Computed values

* orthorhombic BiCs₃SbY (Pccm): DFT-r2SCAN formation energy -0.78 eV per atom
* HfZrWC3 (P3m1): DFT-PBEsol bulk modulus 290 GPa
* BiAsO4 (I41/a): DFT-r2SCAN formation energy -1.43 eV per atom; vs experiment: BiAsO4 (phase not stated): formation enthalpy = -795.21 kJ/mol (298.15 K)
* wurtzite-derived BeCN₂: DFT-r2SCAN density 3.32 g/cm³, energy above competing phases 127 meV/atom, cohesive energy 5.72 eV/atom
* Ba2PbTiO6 (Amm2): DFT-r2SCAN electrons' distance to the next band at their edge 2.61 eV, holes' least distance to the next band, among the states near their edge 0.00 eV, hole mass in the lightest direction 0.60 mₑ, hole mass in the heaviest direction 5.71 mₑ, distance from the holes' edge to the other spin's 0.00 eV, holes' distance to the next band at their edge 0.29 eV
* GaGe2SbTe6 (R3): r²SCAN+rVV10 volume 30.9 Å³ per atom
* wurtzite MgTe (P6₃mc): r²SCAN+rVV10 largest acousto-optic figure of merit for longitudinal sound 1.70 10⁻¹⁵ s³/kg, largest Brillouin figure n⁷p²/ρv 56.6 10⁻⁹ m² s/kg, change of the mean refractive index with pressure 3.81 10⁻³ per GPa, largest stress-optic coefficient 16.17 per TPa
* trigonal Na₂NbO₄Ta (P-3m1), temperature: 300: DFT-r2SCAN lattice thermal conductivity along c at 300 K by the Boltzmann equation in r2SCAN 3.46 W/(m K)
* (110) monoclinic BiInLaSb surface (P2₁/m): r²SCAN+rVV10 surface energy 0.76 J/m²
* rhombohedral Y₂Zn₁₇ (R-3m): DFT-r2SCAN formation energy -0.28 eV per atom; vs experiment: formation enthalpy = -533 kJ/mol (298 K, Zn vapour pressure)
* Rb2BaPb2UO9 (P-3m1), (02-21) surface: DFT-r2SCAN (remark: may be polar) surface energy 0.89 J/m²
* monoclinic AlAs₄CuGeSi (Pc): DFT-HSE06 magnetic moment 0.00 μB per atom
* monoclinic As₃PSn₂ (Cm), temperature: 900, bands: hse06, carriers: holes, doping: 19: strained cells' stresses (r²SCAN+rVV10) longitudinal modulus, as AMSET was given it 64 GPa
* cubic CdFe₄MnO₈ (F-43m), temperature: 300, grain: 50, mass of: Cd, mass: 65.4: Boltzmann equation in r²SCAN+U, with Cd's mass set to 65.4 mean width of the phonons, as a share of their frequency, at 300 K by the Boltzmann equation in r2SCAN+U, with one element's mass changed 2.22 %, share of the lattice thermal conductivity that is tunnelling between modes at 300 K by the Boltzmann equation in r2SCAN+U, with one element's mass changed 4.52 %, share of the heat-carrying phonons' scattering that is by four-phonon collisions at 300 K by the Boltzmann equation in r2SCAN+U, with one element's mass changed 4.8 %, free path beyond which half of the heat is carried at 300 K by the Boltzmann equation in r2SCAN+U, with one element's mass changed 100.1 nm
* tetragonal O₇Sn₄ (P4₂/m): DFT-HSE06 calculated band gap 1.03 eV
* WB4 (P63/mmc), temperature: 600, bands: hse06, doping: 20: r²SCAN's bands fitted to HSE06's (with spin-orbit coupling) band gap of the bands used, in HSE06 with spin-orbit coupling, negative for an overlap -0.92 eV
* monoclinic C₅Ti₂V₃ (C2/m): DFT-r2SCAN bulk modulus 298 GPa
* Ti3PtN (Pm-3m): DFT-r2SCAN density 8.62 g/cm³, energy above competing phases 18 meV/atom, cohesive energy 6.24 eV/atom, states at Fermi level 0.45 per eV per atom
* orthorhombic BaCd₄Mg₂ (Pnma): DFT-r2SCAN formation energy -0.22 eV per atom
* hexagonal Al₃Be₄SiY₄ (P-6m2): DFT-r2SCAN magnetic moment 0.00 μB per atom
* tetragonal Al₆Sr (P4/mmm): DFT-r2SCAN magnetic moment 0.00 μB per atom
* hexagonal Mg₂NiO₃ (P6₃/mmc): r²SCAN+U largest atomic moment 1.67 μB, magnetisation 0.00 T, lead of parallel spins over the best other order -41 meV per magnetic atom
* rhombohedral NdRbTe₂ (R-3m): r²SCAN+rVV10 bulk modulus 30 GPa
* hexagonal B₆Nb₄P₂Sc (P-6m2), spin-orbit: if heavy: linear response in r²SCAN electron-phonon coupling λ 0.28